CaMgMn2Bi4 (Pmm2), at a pressure of 4 GPa; DFT-LDA (remark: doubtful: the cell isn't fully relaxed); magnetic moment 0.0 μB/atom
chromium niobate (Cmmm), +2.25% [010] uniaxial strain, lateral dimensions fixed; DFT (PBE); magnetic moment 0.5 μB/atom
FeCo2Te4 (C2/m); SCAN; magnetic moment 0.4 μB/atom
TaWCo6 (P-6m2), (10-10) plane strained biaxially by +2%, remaining dimensions unchanged; DFT (PBE); magnetic moment 0.3 μB/atom
MoCo2Ge (Fm-3m); r2SCAN meta-GGA; magnetic moment 1.0 μB/atom
TiV2NbO8 (Immm), shear strain of +2.25% between the [100] and [001] directions; RPBE; magnetic moment 0.2 μB/atom
NbWFe2Ga4Ge4 (I-42m); DFT-LDA (remark: not the ground state); magnetic moment 0.3 μB/atom
ZnNi2O4 (Fd-3m); DFT-LDA; magnetic moment 0.3 μB/atom
Ni4O5 (Cmcm); DFT (PBEsol); magnetic moment 0.1 μB/atom
CrTiN2 (P4/mmm), +3.6% [001] uniaxial strain, lateral dimensions fixed; r2SCAN meta-GGA; magnetic moment 0.7 μB/atom
Li2CoCl4 (Cmmm), uniaxially strained by +1.5% along [010]; DFT (PBE); magnetic moment 0.4 μB/atom [experimental value: unstrained Li2CoCl4 (Cmmm): saturation moment per atom = 0.34 μB (powder, in a saturating field, 2.5 K, SQUID magnetisation at 70 kOe)]
MnHg (Pm-3m); LDA (VWN); magnetic moment 0.0 μB/atom
La2RuAlO6 (I4/m), +1.5% biaxial strain in the (001) plane, other dimensions held; DFT (PBEsol); magnetic moment 0.1 μB/atom
MnPtTe2 (Pmma), uniaxially strained by +2% along [100]; DFT (PBE); magnetic moment 0.8 μB/atom
VMoSSe3 (P3m1), lattice parameters set to WMoSSe3 values; HSE06 hybrid DFT; magnetic moment 0.2 μB/atom
HfVTe4 (P2/m); DFT (PBE); magnetic moment 0.2 μB/atom
PbCaFeNbO6 (F-43m); revPBE; magnetic moment 0.2 μB/atom
CaMnPb (P4/nmm); LAK (remark: not the ground state); magnetic moment 1.5 μB/atom
LaMnZn2 (P4/mmm), uniaxially strained by -3% along [100]; DFT (PBEsol); magnetic moment 0.8 μB/atom
Ta2CrC2 (R-3m), spins alternating (11-20) planes; DFT (PBEsol); magnetic moment 0.0 μB/atom
Cs2MnS2 (Ibam), uniaxially strained by -0.75% along [001]; WC; magnetic moment 1.0 μB/atom
SrMn2VO6 (C2/m); r2SCAN meta-GGA; magnetic moment 0.9 μB/atom
L11 CoPt, uniaxially strained by -3% along [0001]; DFT (PBEsol); magnetic moment 1.1 μB/atom [experimental value: unstrained CoPt (L1_0, P4/mmm): saturation moment per atom = 0.95 μB (sample only partially ordered, neutron diffraction)]
GdIr3B4 (P6_3/m); PBE+U; magnetic moment 0.9 μB/atom
NiFe (P4/nmm), ε_biax = -2% in the (110) plane; WC; magnetic moment 1.5 μB/atom [experimental value: unstrained Fe0.5Ni0.5 (alloy, Fm-3m): saturation moment per atom = 1.65 μB (magnetisation)]
orthorhombic perovskite calcium manganite, ferromagnetic; DFT (PBEsol); magnetic moment 0.6 μB/atom
TaReS2Se2 (P3m1); DFT-LDA; magnetic moment 0.0 μB/atom
Ni2Cu2N (P4/mmm); DFT (PBEsol); magnetic moment 0.1 μB/atom
Eu4Fe3C6 (R-3m); PBE+U; magnetic moment 2.0 μB/atom
Fe3Ni3C2 (C2); DFT (PBEsol); magnetic moment 0.8 μB/atom
Hf2SiRuN4 (Pmmm); DFT (PBEsol); magnetic moment 0.1 μB/atom
TiFe3O6 (R3), +1% biaxial strain in the (0001) plane; DFT (PBE); magnetic moment 0.4 μB/atom